First-principles data

compound & symmetry & theory & remark & result & expt. \\
\hline
Ba3AlAs3 & Cmce & r2SCAN+rVV10 & - & density 4.86 g/cm³; energy above competing phases -43 meV/atom; cohesive energy 4.09 eV/atom & density = 4.87 g/cm³ (orthorhombic, 200 K, from X-ray cell) \\
(021)-oriented KV3Te3 surface & P-1 & r2SCAN+rVV10 & - & surface energy 0.33 J/m2 & - \\
ZrIr2Zn & P4/mmm & HSEsol & - & net moment 0.00 μB/atom & - \\
Li7Ba6Cu3MgGe4Si2S24 & P2 & r2SCAN meta-GGA & - & shear modulus 22 GPa; Young's modulus 56 GPa & - \\
Li2Ca3Mg2Al2N6 & P21/c & r2SCAN+rVV10 & - & bulk modulus 118 GPa & - \\
GdIn17GeSe8S9 & R3m & a learned potential, harmonic, on a structure that the potential relaxed and DFT didn't & - & lowest optical phonon at Γ (negative if imaginary) by a learned potential 18 cm⁻¹; highest phonon at Γ without the LO shift by a learned potential 358 cm⁻¹; lowest phonon among the waves that double the cell (negative if imaginary) by a learned potential -13 cm⁻¹; most imaginary phonon (negative, or 0 if there is none) by a learned potential -13 cm⁻¹; top of the phonon spectrum by a learned potential 381 cm⁻¹ & - \\
Fe2W3O12 & Pbcn & r2SCAN+U & - & shear modulus 30 GPa; Young's modulus 71 GPa & - \\
potarite (PdHg) & P4/mmm & r2SCAN meta-GGA & - & volume 17.5 Å³/atom & volume = 16.95 Å³/atom (diffraction) \\
Li2ScGe2 & I4/mmm & r2SCAN meta-GGA & - & shear modulus 37 GPa; Young's modulus 91 GPa & - \\
(011)-oriented GdGa18B5N24 surface & P1 & r2SCAN meta-GGA & - & surface energy 1.58 J/m2 & - \\
(101)-oriented Ba2LuGaSnO3 surface & P4/nmm & r2SCAN meta-GGA & - & work function 2.80 eV & - \\
NaBi12O20 & I23 & r2SCAN meta-GGA & the magnetic order is undecided & net moment 0.08 μB/atom & - \\